DFT results

Q: What does r2SCAN meta-GGA give for Al6Sb5As (space group Pm) (+1.5% uniaxial strain along [100])?
A: The electron effective mass is 0.17 m0.

Task: estimate the WC result for monoclinic C5HfMo2Ta2 (space group #12) (+4.5% shear deformation between [100] and [010]).
Answer: computed Eg 0.00 eV

Task: estimate the DFT (PBEsol) result for tetragonal Al4CoNiRh2 (space group #123).
Answer: ΔHf -0.83 eV atom⁻¹

Task: estimate the DFT (PBE) result for Pd (space group Fm-3m).
Answer: C44 72.43 GPa, isotropic Poisson ratio (VRH) 0.370, polycrystalline P-wave velocity 4.524 km/s, transverse wave speed cT in a polycrystalline solid 2.052 km/s and Debye characteristic temperature from elastic data 277.1 K
Experiment gives it a C44 of 71.73 GPa (cubic, single crystal, 300 K), a Poisson's ratio of 0.385 (fcc), a longitudinal speed of sound of 4.68 km/s (polycrystal), a transverse speed of sound of 2.005 km/s (cubic, 0 K) and a Debye temperature of 274 K (bulk value).

Task: estimate the DFT (PBE) result for tetragonal Ba2NbO6Ru (space group #123) ((001) biaxial strain, ε = +2%).
Answer: strain along the (001) plane normal -1.011 %

Q: What does PET-OMat-S (machine-learned potential) give for monoclinic ordered Ga0.5Al0.5N (space group #10)?
A: The mean atomic volume is 12.1 Å³/atom.

Task: estimate the r²SCAN+rVV10 result for trigonal Bi3GeS7Sc (space group #156).
Answer: harmonic average of the effective mass of holes over crystal directions 1.520 m0

Task: estimate the DFT (PBEsol) result for HgZn3S2Se2 (space group Amm2) (-1% biaxial strain in the (010) plane).
Answer: electron effective mass 0.08 m0

Task: estimate the r2SCAN meta-GGA result for monoclinic ordered ZnS0.75Te0.25 (space group #8) ((001) biaxial strain, ε = -1%).
Answer: mean atomic volume 21.4 Å³/atom

Q: What does r2SCAN meta-GGA give for tetragonal Ru5TiW4 (space group #123) ((001) biaxial strain, ε = +1.6%)?
A: The mean atomic volume is 15.0 Å³/atom.

Task: estimate the DFT (PBE) result for trigonal ordered Cd0.5Hg0.5S (space group #156) (remark: without LO-TO splitting).
Answer: highest phonon wavenumber at q = 0 (without LO–TO splitting) 274 cm⁻¹

Q: What does SevenNet-l3i5 (machine-learned potential) give for TaV2MoCN3 (space group P3m1)?
A: The bulk modulus K is 307 GPa.

Q: What does SCAN give for cubic PbZrO3 (space group Pm-3m) (at 2 GPa)?
A: The mean atomic volume is 14.2 Å³/atom.
As measured, PbZrO3 (Pbam) at ambient pressure has a volume of 14.27 Å³/atom (100 K, diffraction).

Task: estimate the Tersoff (force field) result for trigonal ordered Si0.5Ge0.5 (space group #156) ((0001) biaxial strain, ε = +1.5%) (remark: without LO-TO splitting).
Answer: highest phonon wavenumber at q = 0 (without LO–TO splitting) 497 cm⁻¹
Experimentally, Si0.5Ge0.5 (diamond-type random alloy, Fd-3m) has a highest zone-centre phonon of 490 cm⁻¹ (film, 300 K, Raman scattering).

Task: estimate the r2SCAN meta-GGA result for monoclinic ordered CdS0.5Se0.25Te0.25 (space group #8) ((001) biaxial strain, ε = -3%).
Answer: electron effective mass 0.12 m0

Q: What does DFT (PBE) give for cubic B6Co21Cr2 (space group #225)?
A: The total magnetic moment per atom is 0.69 μB per atom.

Q: What does DFT (PBEsol) give for rhombohedral CrN2Zr (space group #166)?
A: The total magnetic moment per atom is 0.50 μB per atom.

Task: estimate the PET-OMat-S (machine-learned potential) result for tetragonal AuCuIn8Mn2 (space group #89) (under uniaxial strain of +2% in the [110] direction, other dimensions fixed).
Answer: strain energy Es 2.317 meV/atom and tension-positive uniaxial stress 1.590 GPa

Q: What does DFT (PBEsol) give for trigonal ordered Ga0.75Al0.25N (space group #156)?
A: The lattice parameter a is 3.164 Å, the c is 10.28 Å, the density is 5.444 g cm⁻³ and the mean nearest-neighbour (NN) spacing is 1.924 Å.

Task: estimate the DFT (PBE) result for tetragonal Mo2Ti (space group #139) (remark: without LO-TO splitting).
Answer: highest phonon wavenumber at q = 0 (without LO–TO splitting) 256 cm⁻¹

Q: What does SevenNet-0 (machine-learned potential) give for tetragonal Ba2O6RuZr (space group #123)?
A: The bulk modulus K is 149 GPa.

Q: What does MACE-MPA-0 (machine-learned potential) give for cubic CLaSc3 (space group #221)?
A: The mean atomic volume is 21.7 Å³/atom.

Q: What does DFT (PBEsol) give for BaCaTi2O6 (space group Amm2)?
A: The density is 5.049 g cm⁻³, the mean nearest-neighbour (NN) spacing is 2.024 Å, the lattice parameter a is 7.782 Å, the cell length b is 5.561 Å, the c is 5.611 Å and the average Ca-site bond length (12 nearest neighbors) is 2.747 Å.

Task: estimate the rev-vdW-DF2 result for orthorhombic CuZr (space group #63) ((100) biaxial strain, ε = +1.5%).
Answer: mean atomic volume 17.7 Å³/atom

Task: estimate the MS2 result for Ru (space group Fm-3m).
Answer: electronic DOS in a window of about ±0.2 eV centered on the Fermi energy 1.013 states/eV per atom and avg. Fermi velocity vF 7.103 10⁵ m/s

Task: estimate the DFT (PBE) result for SnCSi6 (space group P-42m).
Answer: lattice parameter a 5.378 Å, c 5.254 Å, density 3.270 g cm⁻³, mean nearest-neighbour (NN) spacing 2.175 Å, shortest bond length from Si to its first coordination sphere 2.027 Å and maximum first-shell Si–neighbour separation r_max 2.377 Å

Task: estimate the DFT-LDA result for rhombohedral Mo2N5Si2V (space group #160).
Answer: electronic DOS in a window of about ±0.2 eV centered on the Fermi energy 0.449 states/eV per atom

Q: What does DFT (PBEsol) give for beta-dimolybdenum nitride ((001) biaxial strain, ε = +1.5%)?
A: The strain along the (001) plane normal is -1.662 %.

Task: estimate the PBE0 result for Tl2InSbS4 (space group P-42c) (remark: doubtful: it includes the strain energy of another functional's geometry).
Answer: energy relative to the ordered I-42m structure -0.115 meV/atom

Task: estimate the DFT (PBE) result for rhombohedral GeMg2O6Ti (space group #146).
Answer: Debye characteristic temperature from elastic data 680.5 K

Q: What does r2SCAN meta-GGA give for perovskite potassium tantalate ((001) biaxial strain, ε = -2%)?
A: The lowest optical-branch frequency at the BZ center (negative for an imaginary mode) is -140.2 cm⁻¹.

Q: What does MACE-MPA-0 (machine-learned potential) give for orthorhombic AuLiO (space group #70) (remark: without LO-TO splitting)?
A: The highest phonon wavenumber at q = 0 (without LO–TO splitting) is 480 cm⁻¹.